First-principles data

With r2SCAN, we obtain for the (011̄2) Ta₂Mn₃Co surface (space group R3̄m, no. 166) a γ_surf of 2.85 J m-2.
With r2SCAN, we obtain for the (001) cementite-type tricobalt carbide surface a vacuum work function of 4.79 eV.
With r2SCAN, we obtain for KCuMnS2 (space group I-4m2) an average volume per atom of 20.4 Å3/atom.
Calculations on erbium manganite (space group R3, no. 146) with r²SCAN+U yield an average volume per atom of 11.5 Å3/atom. In the lab, ErMnO3 (P63cm) shows a volume of 12.32 Å³/atom (293 K, diffraction).
With r2SCAN, we obtain for CuAl₃O₆ (space group P2/m, no. 10) an average volume per atom of 11.8 Å3/atom.
Calculations on La₄CuMn₃P₃O₄Te (space group P4/nmm, no. 129) with HSE06 yield a theoretical direct band gap of 1.04 eV.
Calculations on YAlAs₂ (space group Pmn2₁, no. 31) with r²SCAN+rVV10 yield a ΔH_f of -1.18 eV per atom.
With r²SCAN+U, we obtain for CsVF₃ (space group P6₃mc, no. 186) a maximum on-site magnetic moment of 2.31 μB, a saturation magnetic polarisation J_s of 0.00 T and a lowest energy among non-FM spin configurations, referenced to FM of -55 meV per magnetic atom.
Calculations on NiHfTe₄ (space group P2/m, no. 10) with r²SCAN+rVV10 yield a calculated density of 7.91 g cm⁻³, a formation energy ΔE_cp relative to the most competing phases of 191 meV atom⁻¹, an atomisation energy per atom of 4.02 eV per atom and an electronic DOS g(E_F) of 0.49 per eV per atom.
Calculations on ZnSbCl₇ (space group C2/m, no. 12) with r²SCAN+rVV10 yield a theoretical band gap of 1.49 eV.
Calculations on In2Ta2O5 (space group Amm2) with r2SCAN yield a ΔH_f of -2.37 eV per atom.
With r2SCAN, we obtain for YIrO4 (space group P21/c) an average volume per atom of 12.1 Å3/atom.
Calculations on CaMn₂GeN₄ (space group P3₁21, no. 152) with r2SCAN yield a calculated density of 4.71 g cm⁻³, a formation energy ΔE_cp relative to the most competing phases of 146 meV atom⁻¹, an atomisation energy per atom of 4.50 eV per atom and an electronic DOS g(E_F) of 0.11 per eV per atom.
Calculations on Ti₃Mn₂C (space group R32, no. 155) with r2SCAN yield a total magnetic moment per atom of 0.00 μ_B/atom.
Calculations on CuHgF₇ (space group P2₁, no. 4) with SCAN yield a maximum on-site magnetic moment of 1.16 μB, a saturation magnetic polarisation J_s of 0.00 T and a lowest energy among non-FM spin configurations, referenced to FM of -116 meV per magnetic atom.
Calculations on the (101̄7) InSn₃Sb surface (space group R3m, no. 160) with r²SCAN+rVV10 yield a γ_surf of 0.73 J m-2.
Calculations on rutile magnesium difluoride with r²SCAN0 yield a ΔH_f of -3.93 eV per atom. In experiments on MgF2 (P42/mnm), the formation enthalpy is -1124 kJ/mol (298 K, fluorine bomb calorimetry).
With r2SCAN, we obtain for CaTi2CN2 (space group P-3m1) a ΔH_f of -1.37 eV per atom.
With r²SCAN+U, we obtain for BiNi2ScO6 (space group Pmc21) a calculated density of 7.35 g cm⁻³, a formation energy ΔE_cp relative to the most competing phases of 85 meV atom⁻¹ and an electronic DOS g(E_F) of 0.21 per eV per atom.
Calculations on CrNi3 (space group I4/mmm) with r2SCAN yield an average volume per atom of 10.9 Å3/atom.
Calculations on scandium(III) fluoride (space group Pnma, no. 62) with r2SCAN yield a total magnetic moment per atom of 0.00 μ_B/atom.
Calculations on Sc₂SiTe₅ (space group P2/m, no. 10) with r²SCAN+rVV10 (remark: without spin-orbit coupling) yield a theoretical band gap of 0.20 eV.
Calculations on DyMo₄Fe₈ (space group I4/mmm, no. 139) with r2SCAN yield a stabilisation energy of spiral magnetic order with respect to the lowest-energy collinear order of 0.0 meV per magnetic atom, a turn angle per unit length of the magnetic spiral of 0 ° per nm and a deviation from collinearity of the nearest mutually rotated spins in the spin spiral of 0.00 deg.
Calculations on Mn2Te2Se (space group P-3m1) with r²SCAN+rVV10 yield a maximum on-site magnetic moment of 4.35 μB, an absolute value of the spin polarization at E_F of 64 % and a lowest energy among non-FM spin configurations, referenced to FM of -78 meV per magnetic atom.
With r2SCAN, we obtain for Li6Ba3Fe3Al3As8P (space group Pmmn) a ΔH_f of -0.85 eV per atom.
With r2SCAN, we obtain for silver indium disulfide (space group R3̄m, no. 166) an average volume per atom of 19.9 Å3/atom. Experimentally, it has a volume of 19.76 Å³/atom (diffraction).
Calculations on W₂ReOs₂C (space group P6̄m2, no. 187) with r2SCAN yield a modulus of elasticity in shear of 223 GPa and a modulus of elasticity of 561 GPa.
Calculations on SrFe₅Ni₄Si₄ (space group I4/mcm, no. 140) with r2SCAN yield a theoretical band gap of 0.00 eV.
Calculations on Cu₃In₂O₆ (space group C2/m, no. 12) with HSE06 yield a ΔH_f of -1.04 eV per atom.
Calculations on the (112) surface of LiLa4MoRe2O12 (space group P-1) with r2SCAN yield a γ_surf of 1.24 J m-2.
With r2SCAN, we obtain for La₃Nb₂Ge₂ (space group Pmmm, no. 47) a ΔH_f of -0.32 eV per atom.
Calculations on Mn₂Pd₃ (space group I4/mmm, no. 139) with r2SCAN yield a calculated density of 9.65 g cm⁻³, a formation energy ΔE_cp relative to the most competing phases of 18 meV atom⁻¹, an atomisation energy per atom of 4.23 eV per atom and an electronic DOS g(E_F) of 0.28 per eV per atom.